Calculated properties

crystal  space group  system  theory  remark  result  experimental value
Sc2InAlO6  R3  at 6 GPa  WC  -  volume per atom 10.8 A^3/atom  -
Nd2NiO4  I4/mmm  -  hybrid DFT (HSE06)  not the ground state  magnetic moment per atom 1.14 μB per atom  -
palladium (Pd)  -  -  DFT (PBE)  -  volume per atom 15.4 A^3/atom  volume 14.71 Å³/atom (diffraction)
TaVC2  P63mc  at p = 5 GPa  DFT (PBE)  -  volume per atom 12.0 A^3/atom  -
MgHg2ZnS4  P3m1  -  DFT (PBEsol)  doubtful: the gap is so narrow that the bands may be inverted  m_e* 0.07 m_0  -
SrMgMn2O5  Pmmm  -  DFT (PBE)  not the ground state  N(E) within ~0.2 eV of E_F 0.114 states/eV per atom; spin polarisation of the electronic states near the Fermi level 49.02 %; highest spin magnetic moment among all atomic sites 3.275 μ_B  -
aluminium nitride (AlN)  -  -1% uniaxial deformation along [11-20]  MEAM (force field)  -  minimum optical phonon frequency ω_min at the Γ point (imaginary modes negative) 190.3 cm^-1  -
PbSiCTe  R3m  at p = 2 GPa  r²SCAN+rVV10  -  lattice parameter a 3.759 angstrom; lattice parameter c 24.34 angstrom; ρ 6.269 g/cc; mean nearest-neighbor separation 2.117 angstrom; distance from lead to the closest atom in its first coordination shell 2.402 angstrom; maximum first-shell bond length around lead 2.402 angstrom  -